Simulation summary

cubic zirconium monosilicide (Fm$\bar{3}$m) by r2SCAN+rVV10 => volume 19.6 Å³ per atom [measured: ZrSi (Cmcm): volume 17.49 Å³/atom (diffraction)]
monoclinic Sr$_{3}$CuCrO$_{6}$ (C2/c) by PBE+U => volume 14.1 Å³ per atom
BaVSe3 (P63/mmc), spins ferromagnetic by PBE => density of states within about 0.2 eV of the Fermi level 0.802 states/eV per atom, spin polarisation near the Fermi level 69.75 %, largest spin moment on one atom 1.262 μB
PtPdGeSi (P21) by PET-OMat-S (machine-learned potential) => lowest optical phonon at the zone centre (negative if imaginary) 52.54 cm⁻¹
molybdenum(IV) selenide, ultrathin sheet by PBEsol => electron affinity 3.77 eV
monoclinic CaHfTa$_{2}$O$_{8}$ (P2), under uniaxial strain of -2.4% in the [001] direction, other dimensions fixed by PBE => mean electron effective mass 1.40 electron masses
β′-AgZn (Pm-3m), -2.25% biaxial strain in the (001) plane, other dimensions held by r2SCAN => mean distance to the nearest neighbour 2.683 Å, shortest distance from Ag to its first shell of neighbours 2.683 Å, longest distance from Ag to its first shell of neighbours 2.683 Å
L12 Fe$_{3}$Ni (Pm$\bar{3}$m), 3 GPa by PBE => density of states within about 0.2 eV of the Fermi level 1.134 states/eV per atom, mean Fermi velocity 2.708 10⁵ m/s, largest spin moment on one atom 2.615 μB
aluminium antimonide by LDA => volume 28.8 Å³ per atom [measured: volume 28.86 Å³/atom (diffraction)]
WAsBr (P-6m2), at 1.5 GPa by optB88-vdW => theoretical band gap 0.00 eV
tetragonal KScNb$_{2}$O$_{6}$ (P4/mmm) by PBE => volume 12.8 Å³ per atom
trigonal Hg$_{2}$Zn$_{4}$Se$_{5}$Te (P3m1) by WC (remark: doubtful: it includes the strain energy of another functional's geometry) => formation energy -0.45 eV per atom
SnMgO2, sheet by PBE => lattice constant a 4.504 Å, lattice constant b 5.041 Å, mean distance to the nearest neighbour 2.024 Å, height between the outermost atoms 6.761 Å
CuAu-ordered GaAlN2 (P-4m2) by PBE => lowest optical phonon at the zone centre (negative if imaginary) 249.9 cm⁻¹, mean electronic relative permittivity 5.227 [measured: Al0.5Ga0.5N (alloy, P63mc): electronic permittivity 4.4 (film, in the basal plane, infrared ellipsometry)]
trigonal Bi$_{3}$Te$_{2}$Se (P3m1), biaxially strained by -1% in the (0001) plane by PET-OMat-S+D3(BJ) (machine-learned potential) => volume 32.2 Å³ per atom
tetragonal InGa$_{2}$N$_{3}$ (I$\bar{4}$m2) by PBEsol (remark: without LO-TO splitting) => highest zone-center phonon frequency 643 cm⁻¹